DFT results

Mn4Co11Ge5 (R-3m, rhombohedral) | r²SCAN+DMFT at 600 K with a fixed double counting, paramagnetic | energy gap from paramagnetic DMFT: 0.0 eV | largest instantaneous local magnetic moment along one axis from DMFT: 3.58 Bohr magnetons | largest dynamically screened local magnetic moment along a single axis in the paramagnetic phase (DMFT): 3.39 Bohr magnetons
Li2RhGa (Fm-3m, cubic) | DFT (r2SCAN) | volume: 12 A^3/atom; vs expt.: Li2RhGa (F-43m): volume = 13.72 Å³/atom (diffraction)
C16H10N2 (P2_1/c, monoclinic) | hybrid DFT (HSE06) | calculated minimum direct energy gap: 2.80 eV
HfMoMn (Imma, orthorhombic) | DFT (r2SCAN) | volume: 16 A^3/atom